Simulation summary

Formula  Symmetry  System  experimental value  Theory  Remark  Highest phonon wavenumber at q = 0 (without LO–TO splitting) [cm⁻¹]
ordered KTa0.5Nb0.5O3  Amm2  (001) in-plane biaxial strain of +1.5%  -  GGA-PBEsol  without LO-TO splitting  851
rutile SnO2  P42/mnm  -  highest zone-centre phonon = 779.5 cm⁻¹ (rutile, powder, 80 K, Raman spectroscopy)  PET-MAD-S 1.6+D3(BJ) (machine-learned potential)  without LO-TO splitting  767
wurtzite MgO  P63mc  (11-20) in-plane biaxial strain of -3%  unstrained MgO (rocksalt, Fm-3m): highest zone-centre phonon = 396.5 cm⁻¹ (single crystal, 295 K, infrared reflectance)  vdW-DF  without LO-TO splitting  526
ZrMoS4  P-6m2  -  -  PBE+D3(BJ)  without LO-TO splitting  426
Na2PO8F  P3  -  -  WC  without LO-TO splitting  1142
H2NbSbO6  R-3  -  -  SevenNet-0 (machine-learned potential)  without LO-TO splitting  1474
Cd2BeS2Se  Imm2  -  -  PET-MAD-S 1.6 (machine-learned potential)  without LO-TO splitting  556
Cs5NaSe3  P-62m  -  -  PET-OMAD-S (machine-learned potential)  without LO-TO splitting  226